1. LiCd<sub>2</sub>GaS<sub>4</sub> [I-42m]: LAK (remark: doubtful: it includes the strain energy of another functional's geometry) ΔH<sub>f</sub> -1.11 eV atom⁻¹
2. PuSb [Fm-3m], +1.5% biaxial strain in the (001) plane: SevenNet-0 (machine-learned potential) strain-induced change in total energy 5.531 meV/atom, ⟨σ<sub>∥</sub>⟩ (tension positive) 1.872 GPa
3. FeNi<sub>6</sub>Cu [P4/mmm]: DFT-LDA elastic stiffness c13 201.2 GPa, elastic stiffness c33 328.5 GPa, elastic stiffness c44 152.0 GPa, largest local spin magnetic moment μ<sub>spin</sub> 2.619 μB, spin-orbit-induced magnetic anisotropy energy (positive for an easy axis) -0.005 meV/atom, magneto-crystalline anisotropy energy (MAE) per volume (positive values favour an easy axis) -0.076 MJ/m³
4. PtCuAl<sub>6</sub> [P4/mmm]: revTPSS (remark: doubtful: it includes the strain energy of another functional's geometry) ΔH<sub>f</sub> -0.30 eV atom⁻¹
5. Ga<sub>4</sub>P<sub>3</sub>Bi [I-42m]: DD-RSH-CAM computed minimum direct energy gap 1.025 eV
6. β-lead(II) oxide [Pbcm], uniaxial strain ε = +0.8% along [001]: PET-OMAD-S+D3(BJ) (machine-learned potential) average volume per atom 17.7 Å³/atom; vs expt.: unstrained PbO (Pbcm): volume = 19.30 Å³/atom (diffraction)
7. Sr2TiPbO6 [R-3]: r2SCAN meta-GGA ⟨ε<sub>∞</sub>⟩ 5.229, directionally averaged long-wavelength refractive index 2.287, birefringence (n<sub>e</sub> − n<sub>o</sub>) -0.029
8. Pb<sub>7</sub>S<sub>5</sub>Se<sub>2</sub> [C2/m]: SCAN+rVV10 (remark: doubtful: it includes the strain energy of another functional's geometry) ΔH<sub>f</sub> -0.60 eV atom⁻¹
9. Mg3Zr2TaZn3Sn3 [P-1], P-1 order with 44% unlike pairs: DFT (PBEsol) average volume per atom 18.7 Å³/atom
10. Ba2InSbP [P21/m], at 2 GPa: r2SCAN meta-GGA longest P bond length in the first coordination shell 2.500 Å, volume strain ε<sub>V</sub> -6.421 %
11. B<sub>4</sub>P<sub>3</sub>As [P3m1], under +2.4% shear between [11-20] and [1-100]: HSE06 hybrid DFT computed VBM–CBM gap 1.41 eV
12. Ga<sub>5</sub>NPAs<sub>3</sub> [Cm]: PET-OMat-S+D3(BJ) (machine-learned potential) (remark: without LO-TO splitting) ω<sub>max</sub>(Γ) 550 cm-1
13. Ag<sub>4</sub>InSnSb<sub>2</sub> [P-4m2]: HSE06 hybrid DFT DOS within ~0.2 eV of E<sub>F</sub> 0.267 states/eV per atom
14. Cd<sub>6</sub>ZnS<sub>2</sub>Se<sub>5</sub> [R3m], biaxially strained by -3.6% in the (0001) plane: DFT (PBEsol) computed minimum direct energy gap 0.413 eV
15. C<sub>48</sub>H<sub>26</sub>N<sub>20</sub> [P-1]: HSE06+D3(BJ) (remark: doubtful: the gap is so narrow that the bands may be crossed or inverted) computed VBM–CBM gap 0.11 eV
16. FeRhO<sub>4</sub> [Imm2]: r2SCAN meta-GGA magnetic moment per atom 0.14 μ_B/atom